Computed values

Measurements on unstrained AlAs (F-43m) find a band gap of 2.16 eV.
Q: What does M11 give for AlAs (P4_2/mnm) (-1.2% uniaxial strain along [110])?
A: The computed VBM–CBM gap is 6.06 eV.

Q: What does DD-r²SCANH give for PNS (I2_12_12_1)?
A: The computed direct gap E_g,dir is 4.542 eV.